A neutral W vacancy (V_{W}) in N3 Ta1 W2 [P-6m2] (periodic cell with 24 atoms) was studied in DFT-PBEsol, where its electronic DOS in a window of about ±0.4 eV centered on the Fermi energy equals 0.247 states/eV per atom.
Substitutional O on the C site (O_{C}) (site 2 of 3) in C5 Ti8 [R-3m] (substitution level 1/20) was studied in DFT-r2SCAN, where its electronic DOS in a window of about ±0.4 eV centered on the Fermi energy equals 0.456 states/eV per atom.
Within DFT-PBEsol, Ag1 Al4 Co2 Ni1 [Pmmm] is found to have an electronic DOS in a window of about ±0.4 eV centered on the Fermi energy of 0.471 states/eV per atom, a spin polarization ratio near the Fermi energy of -1.64 % and a maximum local spin moment of 0.497 Bohr magnetons.
Within TPSS, Ag3 Li1 [P63/mmc] is found to have an electronic DOS in a window of about ±0.4 eV centered on the Fermi energy of 0.298 states/eV per atom.
O4 Ti1 W1 [P21/c] was studied in DFT-r2SCAN, where its electronic DOS in a window of about ±0.4 eV centered on the Fermi energy equals 0.532 states/eV per atom.
Experimentally, Cr2Se3 (R-3) has an ordered moment of 2.6 μB (for Cr, 6.5 K, quoted from the magnetic structure study of Adachi et al.). rhombohedral dichromium triselenide [R-3] was studied in DFT-PBEsol, where its electronic DOS in a window of about ±0.4 eV centered on the Fermi energy equals 0.312 states/eV per atom, its spin polarization ratio near the Fermi energy equals 87.96 % and its maximum local spin moment equals 2.893 Bohr magnetons.
Within DFT (LDA), substitutional Mo on the W site (Mo_{W}) in Nb1 S2 Se2 W1 [P3m1] (substitution level 1/4) is found to have an electronic DOS in a window of about ±0.4 eV centered on the Fermi energy of 0.388 states/eV per atom.
Within DFT-PBEsol, TaAsP [C2/m] is found to have an electronic DOS in a window of about ±0.4 eV centered on the Fermi energy of 0.138 states/eV per atom.